Relaxed structures from a DFT study of Sr on W's site in WO3 (P21/c)

They can include metastable forms and reference structures, such as a clean host or a free molecule. Learned potentials proposed many of the starting structures, and made any amorphous part.

A periodic cell (O48SrW15, charge -4), relaxed in r2SCAN with forces of up to 0.43 eV/Å left:
64
Lattice="0 -10.3897 0 10.5708 0 0.0118 5.0934 -5.1948 7.7434" pbc="T T T"
O 3.835 -6.946 0.008
O 9.423 -6.871 0.024
O 2.477 -10.963 1.38
O 9.879 -10.286 1.414
O 7.69 -5.335 1.535
O 5.009 -4.923 1.579
W 6.523 -9.224 1.681
O 2.362 -5.522 1.71
W 1.288 -4.025 1.678
O 7.519 -10.699 1.81
O 4.94 -10.103 1.8
Sr 1.209 -9.088 1.797
O 10.264 -4.89 1.757
W 6.516 -3.908 1.818
O 8.121 -8.054 2.079
O 5.618 -7.461 2.063
O 10.863 -2.369 2.148
W 3.815 -11.767 2.202
W 9.305 -11.757 2.214
W 4.014 -6.564 2.242
O 2.885 -2.994 2.198
O 8.113 -2.799 2.2
O 5.475 -2.324 2.2
W 9.106 -6.516 2.254
O 3.134 -8.031 2.547
O 10.687 -7.205 2.569
O 6.518 -4.255 3.742
O 6.566 -9.321 3.817
O 11.858 -4.199 3.836
O 3.639 -11.289 3.912
O 9.36 -11.286 3.932
O 8.762 -6.083 3.937
O 4.058 -6.003 3.926
O 11.804 -9.699 4.19
O 4.819 -13.174 5.276
O 7.664 -12.744 5.269
O 10.152 -7.985 5.446
O 4.95 -8.028 5.525
O 12.893 -7.568 5.491
W 6.39 -14.037 5.615
O 10.247 -13.222 5.596
W 6.539 -9.099 5.561
W 11.835 -3.914 5.573
O 12.847 -12.774 5.661
W 11.681 -8.921 5.747
O 7.563 -7.59 5.681
O 5.356 -10.617 5.919
O 10.628 -5.416 5.874
O 7.96 -10.241 5.979
W 14.513 -6.51 6.035
W 9.062 -6.371 6.05
O 13.265 -5.036 6.025
W 9.194 -11.727 6.053
W 14.364 -11.586 6.074
O 5.353 -5.371 6.121
O 7.953 -4.97 6.163
O 10.569 -10.585 6.294
O 13.277 -10.188 6.286
O 6.383 -13.571 7.312
O 11.662 -14.129 7.667
O 6.418 -8.887 7.677
O 11.677 -8.628 7.734
O 14.328 -6.99 7.704
O 9.266 -6.861 7.72

A periodic cell (O48SrW15, charge -2), relaxed in r2SCAN with forces of up to 0.29 eV/Å left:
64
Lattice="0 -10.3897 0 10.5708 0 0.0118 5.0934 -5.1948 7.7434" pbc="T T T"
O 9.399 -6.902 0.015
O 9.189 -1.652 0.039
O 3.798 -6.86 0.057
O 6.673 -3.535 0.098
O 2.84 -0.835 0.745
O 10.003 -10.228 1.561
O 7.74 -5.556 1.61
W 6.384 -9.074 1.729
O 5.089 -4.965 1.66
O 10.29 -4.986 1.717
W 1.133 -3.848 1.716
O 4.902 -10.144 1.767
O 2.356 -5.4 1.803
O 7.456 -10.72 1.899
Sr 1.59 -9.516 1.88
W 6.738 -4.103 1.929
W 9.326 -6.751 2.022
O 8.183 -8.151 2.106
O 5.587 -7.501 2.114
W 9.068 -11.561 2.227
O 2.875 -2.932 2.243
O 8.192 -2.91 2.206
O 10.8 -2.335 2.156
W 4.027 -1.522 2.223
O 10.857 -7.51 2.28
W 3.847 -6.367 2.27
O 5.566 -2.371 2.276
O 3.15 -7.953 2.51
O 6.487 -9.326 3.843
O 6.557 -4.303 3.796
O 3.668 -11.282 3.856
O 9.112 -6.22 3.858
O 11.77 -4.159 3.877
O 9.272 -11.291 3.971
O 3.986 -5.952 3.986
O 11.735 -9.568 4.267
O 4.789 -13.152 5.338
O 7.552 -12.661 5.373
O 12.804 -12.692 5.622
W 6.569 -9.05 5.583
O 4.878 -8.036 5.612
O 7.499 -7.503 5.563
O 12.818 -7.482 5.597
W 11.868 -3.864 5.612
W 6.376 -13.998 5.702
O 10.183 -13.222 5.672
W 9.079 -6.282 5.717
O 10.08 -7.97 5.776
W 11.688 -8.876 5.882
O 7.986 -4.9 5.949
W 14.376 -11.546 6.039
O 5.343 -10.609 5.954
O 7.962 -10.152 6.003
O 10.637 -5.407 5.97
O 13.271 -4.941 6.043
W 9.214 -11.708 6.103
W 14.526 -6.5 6.079
O 5.361 -5.382 6.117
O 13.287 -10.15 6.245
O 10.581 -10.591 6.334
O 6.403 -13.771 7.437
O 11.658 -14.074 7.718
O 6.394 -8.806 7.707
O 8.94 -6.76 7.735

A periodic cell (O48SrW15), relaxed in r2SCAN with forces of up to 0.24 eV/Å left:
64
Lattice="0 -10.3897 0 10.5708 0 0.0118 5.0934 -5.1948 7.7434" pbc="T T T"
O 6.838 -8.833 0.019
O 6.501 -3.537 0.018
O 3.755 -6.983 0.106
O 4.135 -1.761 0.067
O 9.16 -1.685 0.072
O 2.78 -10.609 1.476
O 7.669 -5.422 1.559
O 4.927 -5.177 1.578
W 6.342 -4.127 1.706
W 1.419 -3.836 1.727
O 5.473 -10.426 1.768
O 8.288 -10.377 1.798
W 6.772 -8.966 1.766
O 2.332 -5.414 1.813
O 10.262 -4.728 1.773
Sr 11.299 -9.536 1.861
O 10.807 -2.064 2.017
W 4.071 -11.603 2.09
O 5.383 -7.769 2.081
W 3.742 -6.755 2.232
O 2.801 -2.755 2.249
O 8.071 -7.799 2.269
O 7.999 -2.966 2.329
O 5.418 -2.613 2.315
W 9.059 -1.585 2.307
O 2.671 -8.091 2.368
W 9.294 -6.212 2.371
O 10.633 -7.319 2.454
O 6.477 -4.482 3.82
O 3.833 -11.203 3.902
O 6.631 -9.408 3.851
O 3.946 -6.311 3.933
O 11.722 -4.113 3.851
O 9.233 -11.543 4.021
O 9.041 -5.843 4.07
O 11.751 -9.788 4.181
O 4.891 -13.202 5.205
O 7.611 -12.923 5.497
O 10.179 -7.958 5.484
W 6.351 -3.832 5.479
O 12.916 -12.803 5.562
W 6.651 -9.083 5.583
O 12.902 -7.703 5.583
O 7.645 -7.579 5.574
W 11.893 -3.905 5.59
W 11.628 -9.003 5.728
O 4.993 -8.076 5.674
O 10.267 -13.259 5.792
W 3.859 -11.512 5.779
O 13.235 -5.113 5.928
O 5.385 -10.601 6.001
O 7.958 -10.292 6.04
W 14.483 -6.614 6.09
W 9.103 -6.333 6.15
O 5.288 -5.417 6.121
O 10.632 -5.372 6.134
W 9.183 -11.811 6.158
O 10.531 -10.628 6.326
O 13.276 -10.27 6.295
O 7.868 -5.031 6.327
O 5.94 -13.605 7.46
O 15.077 -13.61 7.705
O 14.595 -12.253 7.676
O 6.556 -8.797 7.728

A periodic cell (O48SrW15, charge +4, atomic moments summing to 1.7 μB), relaxed in r2SCAN with forces of up to 0.28 eV/Å left:
64
Lattice="0 -10.3897 0 10.5708 0 0.0118 5.0934 -5.1948 7.7434" pbc="T T T"
O 6.605 -8.735 0.012
O 1.371 -3.565 0.002
O 3.942 -1.427 0.034
O 9.091 -1.828 0.072
O 3.92 -6.825 0.168
O 3.124 -0.617 0.715
O 7.655 -5.481 1.389
Sr 1.151 -9.549 1.581
O 4.94 -4.979 1.607
W 6.515 -4.143 1.577
O 7.902 -10.543 1.701
O 9.333 -10.203 1.662
O 10.292 -4.853 1.683
W 1.311 -3.862 1.722
O 5.278 -10.286 1.818
W 6.539 -8.897 1.754
O 2.352 -5.345 1.817
W 9.374 -6.547 1.872
O 8.151 -7.948 2.135
O 5.484 -7.509 2.196
O 10.8 -7.435 2.234
O 2.853 -2.687 2.178
O 10.831 -2.164 2.169
W 4.208 -11.823 2.319
W 3.786 -6.554 2.314
O 8.062 -3.042 2.323
O 2.901 -8.041 2.365
O 5.592 -2.506 2.45
W 9.119 -1.617 2.406
O 6.415 -4.569 3.74
O 9.06 -6.001 3.754
O 3.807 -11.235 3.93
O 6.614 -9.31 3.861
O 11.745 -4.077 3.872
O 11.651 -9.692 4.028
O 3.924 -6.105 4.011
O 9.037 -11.618 4.123
O 4.896 -13.225 5.322
W 6.163 -4.099 5.396
O 10.155 -7.939 5.528
O 12.878 -7.647 5.451
W 9.096 -6.241 5.511
O 12.911 -12.765 5.602
W 6.511 -8.964 5.576
W 11.624 -8.996 5.613
O 4.977 -7.971 5.628
O 7.646 -7.548 5.638
W 11.765 -3.76 5.606
O 10.191 -13.177 5.72
O 7.915 -4.928 5.949
O 7.409 -12.89 5.998
W 14.422 -11.507 5.991
O 5.397 -10.595 5.975
O 10.602 -5.38 5.984
O 7.981 -10.23 6.089
W 14.243 -6.553 6.148
O 13.185 -5.06 6.121
W 9.225 -11.558 6.243
O 13.287 -10.173 6.178
O 5.297 -5.407 6.306
O 10.697 -10.57 6.37
O 6.79 -13.248 7.13
O 14.533 -12.099 7.722
O 11.636 -8.599 7.709

A periodic cell (O48SrW15, charge -3, atomic moments summing to 0.9 μB), relaxed in r2SCAN with forces of up to 0.46 eV/Å left:
64
Lattice="0 -10.3897 0 10.5708 0 0.0118 5.0934 -5.1948 7.7434" pbc="T T T"
O 3.806 -6.97 0.016
O 9.465 -6.841 0.032
O 6.569 -3.469 0.021
O 2.615 -10.849 1.361
O 9.597 -10.206 1.359
O 7.679 -5.348 1.538
O 4.948 -4.972 1.557
O 7.601 -10.675 1.735
W 6.562 -9.073 1.666
O 2.327 -5.505 1.689
W 1.317 -3.961 1.656
O 5.101 -10.144 1.799
O 10.263 -4.81 1.772
Sr 11.634 -9.253 1.904
W 6.441 -4.008 1.857
O 8.136 -7.988 2.08
O 5.559 -7.485 2.059
O 2.88 -2.94 2.142
O 10.879 -2.248 2.073
W 9.227 -11.839 2.22
W 3.892 -11.739 2.191
W 3.892 -6.603 2.207
W 9.187 -6.45 2.24
O 5.508 -2.355 2.222
O 8.122 -2.849 2.256
O 3.042 -8.092 2.444
O 10.749 -7.195 2.49
O 6.483 -4.309 3.736
O 6.637 -9.312 3.788
O 11.872 -4.145 3.806
O 3.683 -11.284 3.896
O 9.336 -11.342 3.919
O 3.968 -6.073 3.89
O 8.858 -6.058 3.927
O 11.797 -9.752 4.251
O 4.846 -13.177 5.312
O 7.651 -12.783 5.307
O 10.167 -7.993 5.449
W 6.576 -9.087 5.529
O 4.967 -8.037 5.487
O 12.886 -7.587 5.505
W 11.873 -3.894 5.549
O 10.26 -13.223 5.603
O 12.879 -12.76 5.645
W 6.392 -14.069 5.668
O 7.599 -7.59 5.665
W 11.682 -8.941 5.798
O 5.384 -10.607 5.897
O 10.66 -5.395 5.885
O 7.969 -10.256 5.968
W 14.502 -6.553 6.03
O 13.269 -5.04 6.012
W 9.197 -11.747 6.068
W 14.401 -11.569 6.08
W 9.113 -6.37 6.056
O 5.338 -5.409 6.088
O 7.966 -5 6.152
O 10.561 -10.608 6.326
O 13.304 -10.184 6.3
O 6.369 -13.692 7.376
O 11.708 -14.046 7.66
O 6.426 -8.862 7.659
O 14.333 -7.036 7.7
O 9.319 -6.865 7.723

A periodic cell (O48SrW15, charge -1, atomic moments summing to 0.8 μB), relaxed in r2SCAN with forces of up to 0.37 eV/Å left:
64
Lattice="0 -10.3897 0 10.5708 0 0.0118 5.0934 -5.1948 7.7434" pbc="T T T"
O 3.897 -1.506 0.006
O 3.778 -6.845 0.07
O 6.621 -3.503 0.131
O 9.183 -1.648 0.052
O 2.919 -0.86 0.621
O 9.956 -10.212 1.583
O 7.738 -5.582 1.552
O 10.293 -4.996 1.646
W 6.402 -9.074 1.736
O 5.091 -4.969 1.677
W 11.679 -3.843 1.718
O 4.847 -10.163 1.763
O 2.373 -5.324 1.82
O 7.416 -10.734 1.918
Sr 1.55 -9.535 1.937
W 9.335 -6.788 1.867
W 6.753 -4.14 1.95
O 8.167 -8.162 2.089
O 5.55 -7.534 2.106
W 9.051 -11.571 2.239
O 8.182 -2.927 2.211
O 2.847 -2.783 2.195
O 10.777 -2.325 2.157
W 4.1 -11.87 2.316
O 10.832 -7.514 2.332
W 3.835 -6.358 2.273
O 5.58 -2.372 2.435
O 3.107 -7.934 2.479
O 9.084 -6.13 3.736
O 6.583 -4.353 3.798
O 3.688 -11.245 3.941
O 6.479 -9.311 3.855
O 11.771 -4.125 3.859
O 9.259 -11.3 3.98
O 3.981 -5.973 3.99
O 11.773 -9.602 4.323
O 4.819 -13.162 5.344
O 7.559 -12.677 5.392
W 9.095 -6.27 5.51
O 12.813 -12.701 5.638
W 6.574 -9.035 5.597
O 4.89 -8.034 5.627
O 7.539 -7.491 5.573
O 12.817 -7.501 5.63
W 11.865 -3.862 5.601
W 6.393 -14.025 5.716
O 10.191 -13.223 5.7
O 10.072 -7.962 5.716
W 11.668 -8.875 5.921
O 10.643 -5.434 5.933
O 8.016 -4.916 5.921
W 14.388 -11.533 5.997
O 5.353 -10.603 5.974
O 7.954 -10.149 6.009
O 13.263 -4.949 6.034
W 9.206 -11.711 6.118
W 14.516 -6.501 6.092
O 5.361 -5.396 6.121
O 13.296 -10.17 6.309
O 10.565 -10.586 6.359
O 6.424 -13.828 7.453
O 11.649 -14.104 7.73
O 14.532 -12.187 7.729
O 6.401 -8.766 7.705

A periodic cell (O48SrW15, charge +1, atomic moments summing to 0.9 μB), relaxed in r2SCAN with forces of up to 0.30 eV/Å left:
64
Lattice="0 -10.3897 0 10.5708 0 0.0118 5.0934 -5.1948 7.7434" pbc="T T T"
O 6.883 -8.837 0.05
O 10.022 -8.24 0.036
O 1.476 -3.599 0.001
O 3.714 -6.984 0.131
O 4.129 -1.831 0.053
O 9.089 -1.708 0.07
O 2.889 -10.495 1.421
O 7.709 -5.418 1.54
O 4.988 -5.255 1.561
O 5.574 -10.533 1.733
W 6.35 -4.131 1.653
W 1.438 -3.808 1.745
O 8.37 -10.337 1.843
Sr 11.336 -9.618 1.849
W 6.79 -8.951 1.798
O 10.285 -4.72 1.803
W 4.12 -11.607 1.944
O 2.376 -5.357 1.855
O 10.785 -2.025 2.014
O 5.319 -7.866 2.078
O 8.013 -7.754 2.333
W 3.736 -6.757 2.251
O 7.958 -2.961 2.31
O 2.769 -2.675 2.262
O 5.382 -2.698 2.32
W 9.04 -1.588 2.338
O 2.593 -8.034 2.4
O 10.552 -7.377 2.392
W 9.291 -6.172 2.388
O 3.868 -11.175 3.837
O 6.491 -4.558 3.814
O 6.592 -9.44 3.863
O 3.991 -6.311 3.949
O 11.698 -4.086 3.87
O 9.197 -11.618 4.066
O 11.708 -9.824 4.142
O 9.073 -5.825 4.101
O 4.91 -13.223 5.251
W 6.347 -3.926 5.436
O 7.598 -13.011 5.548
O 12.933 -12.811 5.543
O 10.192 -7.957 5.462
O 12.909 -7.725 5.541
O 7.668 -7.623 5.548
W 3.854 -11.483 5.624
W 6.641 -9.098 5.594
W 11.886 -3.886 5.607
W 11.627 -9.032 5.688
O 5.008 -8.049 5.714
O 10.271 -13.275 5.856
O 13.22 -5.123 5.927
O 5.363 -10.612 6.027
O 7.922 -10.334 6.051
W 14.448 -6.624 6.107
W 9.118 -6.355 6.119
W 9.158 -11.825 6.183
O 13.255 -10.282 6.221
O 5.265 -5.368 6.234
O 10.622 -5.382 6.173
O 10.502 -10.636 6.317
O 7.84 -5.094 6.33
O 5.872 -13.314 7.543
O 14.466 -12.236 7.683
O 11.59 -8.744 7.717

A periodic cell (O48SrW15, charge +3, atomic moments summing to 0.8 μB), relaxed in r2SCAN with forces of up to 0.52 eV/Å left:
64
Lattice="0 -10.3897 0 10.5708 0 0.0118 5.0934 -5.1948 7.7434" pbc="T T T"
O 6.614 -8.724 0.027
O 1.37 -3.555 0.018
O 3.931 -1.437 0.022
O 9.135 -1.809 0.079
O 3.914 -6.829 0.187
O 3.096 -0.647 0.691
Sr 1.183 -9.482 1.434
O 7.651 -5.49 1.453
W 6.52 -4.14 1.623
O 7.93 -10.52 1.681
O 9.361 -10.167 1.665
O 4.946 -4.983 1.657
O 10.293 -4.841 1.688
W 1.322 -3.854 1.737
O 5.257 -10.267 1.808
W 6.554 -8.885 1.769
O 2.342 -5.368 1.828
W 9.386 -6.533 1.899
O 8.163 -7.947 2.162
O 5.502 -7.503 2.215
O 10.834 -7.407 2.208
O 2.886 -2.716 2.183
O 10.863 -2.16 2.187
W 4.204 -11.799 2.316
W 3.783 -6.555 2.32
O 8.096 -3.013 2.263
O 2.935 -8.063 2.381
O 5.61 -2.45 2.434
W 9.142 -1.595 2.387
O 9.107 -6.019 3.758
O 6.478 -4.432 3.773
O 3.8 -11.218 3.926
O 6.614 -9.335 3.861
O 11.743 -4.1 3.875
O 11.653 -9.634 3.969
O 3.919 -6.111 4.022
O 9.019 -11.623 4.104
O 4.801 -13.222 5.293
O 12.864 -7.649 5.507
W 9.112 -6.251 5.533
W 6.161 -3.997 5.455
O 12.86 -12.752 5.61
W 6.512 -8.973 5.578
W 11.616 -9.046 5.59
O 4.982 -7.973 5.625
O 10.155 -7.976 5.554
O 7.647 -7.563 5.622
W 11.746 -3.769 5.611
O 10.171 -13.224 5.734
O 7.414 -12.855 5.937
O 7.938 -4.978 5.923
W 14.415 -11.531 6.001
O 5.378 -10.6 5.987
O 10.635 -5.421 6.021
O 7.961 -10.22 6.119
W 14.245 -6.544 6.146
O 13.2 -5.045 6.137
W 9.129 -11.622 6.235
O 10.628 -10.617 6.242
O 13.262 -10.19 6.152
O 5.297 -5.373 6.301
O 6.756 -13.377 7.116
O 14.496 -12.091 7.735
O 11.626 -8.677 7.729

A periodic cell (O48SrW15), relaxed in r2SCAN with forces of up to 0.54 eV/Å left:
64
Lattice="0 -10.3897 0 10.5708 0 0.0118 5.0934 -5.1948 7.7434" pbc="T T T"
O 3.651 -7.041 0.041
O 2.837 -10.531 1.408
O 7.67 -5.314 1.49
O 4.926 -5.168 1.54
W 1.432 -3.82 1.635
O 5.536 -10.413 1.662
O 8.359 -10.32 1.689
W 6.786 -9.003 1.669
O 2.338 -5.401 1.694
O 10.274 -4.671 1.69
W 9.051 -1.637 1.666
Sr 11.352 -9.526 1.817
O 10.814 -1.981 1.934
O 5.325 -7.782 2.003
W 3.736 -6.804 1.96
W 6.319 -4.18 2.04
W 4.063 -11.563 2.115
O 8.013 -7.756 2.199
O 10.641 -7.317 2.237
W 9.297 -6.217 2.193
O 2.791 -2.723 2.166
O 5.412 -2.566 2.184
O 7.994 -2.858 2.318
O 2.659 -8.047 2.451
O 3.907 -11.195 3.834
O 6.652 -9.426 3.771
O 3.959 -6.199 3.811
O 6.395 -4.499 3.803
O 11.733 -4.103 3.767
O 9.927 -10.001 3.868
O 9.101 -5.905 3.915
O 9.396 -11.31 3.976
O 11.346 -10.004 4.231
O 4.89 -13.156 5.344
O 7.658 -12.838 5.271
O 12.884 -7.676 5.431
O 12.911 -12.793 5.48
W 6.612 -9.075 5.493
O 4.985 -8.016 5.517
O 10.224 -7.973 5.496
O 7.656 -7.61 5.474
W 11.853 -3.86 5.499
W 3.927 -6.489 5.623
O 10.244 -13.22 5.715
W 6.437 -14.075 5.775
O 13.227 -5.08 5.896
W 14.433 -11.575 5.998
O 5.345 -10.53 5.987
O 7.928 -10.292 6.019
O 13.178 -10.235 6.027
W 11.699 -8.933 5.984
W 9.139 -6.368 6.034
O 10.645 -5.345 6.032
W 9.183 -11.734 6.062
O 5.263 -5.398 6.112
O 7.896 -5.045 6.118
O 10.499 -10.628 6.455
O 6.367 -13.686 7.458
O 6.533 -8.73 7.646
O 14.143 -7.011 7.628
O 11.933 -13.975 7.68
O 14.42 -11.97 7.704
O 11.659 -8.673 7.741
O 9.202 -6.904 7.698

A periodic cell (O48SrW15, charge -1, atomic moments summing to 0.8 μB), relaxed in r2SCAN with forces of up to 0.20 eV/Å left:
64
Lattice="0 -10.3897 0 10.5708 0 0.0118 5.0934 -5.1948 7.7434" pbc="T T T"
O 9.442 -6.885 0.036
O 9.115 -1.674 0.042
O 4.014 -6.739 0.106
Sr 1.37 -9.106 1.345
O 2.41 -11.2 1.464
O 7.662 -5.392 1.506
O 5.009 -4.831 1.634
W 6.611 -3.914 1.577
O 9.91 -10.205 1.673
W 6.567 -9.077 1.722
W 1.23 -3.91 1.715
O 7.454 -10.638 1.788
O 4.865 -10.025 1.806
O 2.394 -5.308 1.782
O 10.247 -4.91 1.773
O 8.088 -8.025 2.089
W 4.042 -11.653 2.243
O 5.566 -7.428 2.234
W 9.224 -6.507 2.236
O 2.814 -2.807 2.163
O 8.017 -2.81 2.21
W 9.193 -11.679 2.297
W 4.025 -6.435 2.334
O 5.492 -2.361 2.265
O 10.699 -2.347 2.254
O 2.976 -7.818 2.447
O 10.702 -7.396 2.405
O 6.561 -4.359 3.8
O 11.898 -9.635 3.894
O 6.517 -9.297 3.88
O 8.945 -6.121 3.937
O 11.801 -4.089 3.881
O 3.812 -11.322 3.968
O 4.041 -5.932 4.046
O 9.064 -11.356 4.056
O 4.875 -13.269 5.423
O 10.282 -8.02 5.446
O 12.916 -7.542 5.421
W 11.964 -9.153 5.542
W 6.506 -4.129 5.529
W 11.669 -14.104 5.595
O 10.13 -13.139 5.6
W 6.413 -8.942 5.602
O 4.921 -7.922 5.603
O 7.485 -12.733 5.714
O 12.837 -12.716 5.691
O 7.612 -7.572 5.688
O 10.636 -5.356 5.943
W 4.009 -11.787 6.028
O 5.397 -10.596 6.003
W 9.306 -6.603 6.023
O 13.344 -10.184 6.127
O 7.96 -10.129 6.148
W 14.261 -6.392 6.108
O 7.957 -5.033 6.119
O 13.194 -4.944 6.135
W 9.158 -11.481 6.153
O 10.686 -10.539 6.155
O 5.331 -5.337 6.293
O 6.838 -13.137 6.987
O 11.731 -8.615 7.626
O 11.577 -13.976 7.725
O 6.323 -8.76 7.73
O 9.362 -6.877 7.739

A periodic cell (O48SrW15, charge -1, atomic moments summing to 0.9 μB), relaxed in r2SCAN with forces of up to 0.37 eV/Å left:
64
Lattice="0 -10.3897 0 10.5708 0 0.0118 5.0934 -5.1948 7.7434" pbc="T T T"
O 4.097 -1.77 0.028
O 9.256 -1.692 0.011
O 9.222 -6.764 0.102
Sr 1.535 -8.837 1.385
O 2.466 -10.972 1.597
O 10.146 -10.188 1.551
O 7.647 -5.349 1.566
O 5.064 -4.96 1.564
W 6.67 -3.79 1.593
W 6.456 -9.238 1.712
W 1.16 -3.957 1.728
O 7.613 -10.655 1.758
O 4.979 -10.265 1.828
O 2.278 -5.603 1.759
O 10.226 -4.949 1.822
W 9.306 -11.578 2.177
O 7.955 -8.013 2.173
O 5.493 -7.541 2.178
O 2.867 -3.095 2.228
O 8.128 -2.805 2.15
O 5.487 -2.439 2.211
O 10.82 -2.382 2.17
W 3.802 -11.886 2.269
W 9.064 -6.552 2.307
W 3.945 -6.262 2.265
O 3.422 -8.011 2.502
O 10.576 -7.407 2.464
O 6.516 -4.348 3.761
O 9.301 -11.272 3.917
O 11.849 -9.554 3.892
O 6.501 -9.405 3.864
O 11.807 -4.24 3.895
O 3.766 -11.53 4.028
O 8.837 -6.091 4.013
O 3.972 -5.823 3.971
O 7.72 -12.854 5.301
O 10.161 -8.021 5.425
O 12.899 -7.545 5.419
W 11.785 -8.961 5.505
O 4.888 -8.012 5.524
W 6.707 -3.933 5.451
O 10.231 -13.193 5.575
W 6.397 -9.048 5.575
W 11.722 -3.859 5.611
O 4.935 -13.29 5.747
O 12.868 -12.813 5.693
O 7.532 -7.604 5.693
O 5.312 -10.618 6.025
O 7.923 -10.245 6.006
O 10.59 -5.445 6.001
W 9.169 -11.581 6.054
W 14.314 -11.568 6.135
W 9.151 -6.56 6.079
W 14.461 -6.38 6.078
O 5.416 -5.426 6.109
O 13.227 -5.021 6.137
O 10.639 -10.549 6.16
O 13.24 -10.134 6.162
O 7.972 -4.98 6.285
O 5.779 -13.394 6.973
O 11.703 -8.568 7.619
O 11.572 -14.097 7.718
O 8.957 -12.063 7.732
O 6.355 -8.895 7.729

A periodic cell (O48SrW15, charge -3, atomic moments summing to 0.9 μB), relaxed in r2SCAN with forces of up to 0.40 eV/Å left:
64
Lattice="0 -10.3897 0 10.5708 0 0.0118 5.0934 -5.1948 7.7434" pbc="T T T"
O 9.399 -6.855 0.046
O 9.187 -1.774 0.011
O 4.178 -1.666 0.008
O 3.962 -6.897 0.068
O 2.45 -11.022 1.461
O 9.916 -10.293 1.543
Sr 1.28 -9.043 1.46
O 7.615 -5.355 1.56
O 4.973 -4.895 1.625
W 6.522 -3.888 1.648
W 6.637 -9.129 1.718
O 2.345 -5.53 1.717
W 1.409 -3.966 1.73
O 7.515 -10.674 1.769
O 10.258 -4.912 1.811
O 4.953 -10.063 1.857
O 8.095 -8.008 2.091
W 3.929 -11.612 2.227
O 5.593 -7.448 2.203
O 2.858 -2.968 2.202
O 8.032 -2.807 2.2
O 5.433 -2.367 2.248
O 10.781 -2.408 2.235
W 9.277 -11.768 2.266
W 4.024 -6.538 2.322
W 9.223 -6.409 2.28
O 3.052 -7.966 2.543
O 10.641 -7.371 2.577
O 6.502 -4.274 3.808
O 6.57 -9.349 3.874
O 11.849 -4.215 3.882
O 3.669 -11.29 3.958
O 9.222 -11.323 3.994
O 11.797 -9.64 3.993
O 4.034 -5.985 4.022
O 8.851 -6.029 3.971
O 4.757 -13.231 5.302
O 7.652 -12.818 5.347
O 10.19 -7.974 5.425
O 12.915 -7.599 5.479
W 6.28 -3.809 5.52
O 10.204 -13.207 5.585
W 6.454 -9.033 5.599
W 11.677 -8.993 5.585
O 4.961 -7.966 5.578
W 11.719 -3.833 5.595
O 12.83 -12.777 5.687
O 7.608 -7.625 5.684
O 5.335 -10.604 5.966
O 10.627 -5.402 5.96
W 9.113 -11.641 6.113
W 14.363 -11.596 6.086
O 7.917 -10.255 6.115
W 9.071 -6.375 6.084
W 14.361 -6.449 6.093
O 13.221 -5.026 6.132
O 10.59 -10.574 6.191
O 13.238 -10.2 6.227
O 7.902 -5.014 6.224
O 5.323 -5.306 6.257
O 6.572 -13.206 7.125
O 11.628 -14.038 7.712
O 6.404 -8.838 7.729
O 11.647 -8.614 7.671

A periodic cell (O48SrW15, charge +4, atomic moments summing to 1.7 μB), relaxed in r2SCAN with forces of up to 0.40 eV/Å left:
64
Lattice="0 -10.3897 0 10.5708 0 0.0118 5.0934 -5.1948 7.7434" pbc="T T T"
O 6.672 -8.753 0.02
O 3.942 -1.397 0.042
O 6.541 -3.381 0.076
O 9.152 -1.786 0.088
O 3.751 -6.931 0.156
O 3.141 -0.609 0.739
O 7.686 -5.451 1.457
O 9.327 -10.105 1.57
O 4.969 -4.99 1.64
O 7.976 -10.487 1.711
O 10.343 -4.83 1.69
W 6.533 -4.134 1.686
W 1.338 -3.84 1.714
O 5.283 -10.246 1.821
Sr 1.268 -9.598 1.822
W 6.535 -8.858 1.762
O 2.375 -5.351 1.847
W 9.405 -6.546 1.9
O 5.492 -7.461 2.143
O 10.944 -2.125 2.113
O 8.163 -7.909 2.164
O 10.835 -7.44 2.235
O 2.934 -2.712 2.19
W 4.23 -11.802 2.344
W 3.781 -6.521 2.35
O 8.159 -3.009 2.345
W 9.207 -1.599 2.344
O 2.954 -8.037 2.464
O 5.655 -2.431 2.494
O 6.636 -9.287 3.837
O 9.108 -5.958 3.769
O 6.495 -4.433 3.772
O 3.772 -11.177 3.933
O 11.807 -4.068 3.885
O 9.25 -11.5 4.019
O 3.954 -6.095 4.051
O 11.578 -9.691 4.182
O 4.883 -13.113 5.34
W 6.365 -3.719 5.381
W 9.093 -6.164 5.541
O 7.52 -12.749 5.553
O 12.913 -12.724 5.619
W 6.667 -9.02 5.577
O 4.995 -7.927 5.646
O 10.1 -7.916 5.647
O 12.792 -7.658 5.578
O 7.629 -7.475 5.587
W 11.94 -3.85 5.626
O 10.247 -13.189 5.788
W 11.464 -9.076 5.791
W 14.389 -11.442 6.025
O 5.335 -10.487 5.975
O 7.978 -10.197 6.021
O 10.65 -5.372 5.986
O 7.961 -4.858 6.007
W 14.242 -6.738 6.101
O 13.311 -5.013 6.075
W 9.15 -11.804 6.218
O 5.424 -5.397 6.21
O 13.207 -10.151 6.259
O 10.519 -10.584 6.444
O 5.628 -14.826 7.195
O 14.545 -12.044 7.748
O 6.534 -8.749 7.739
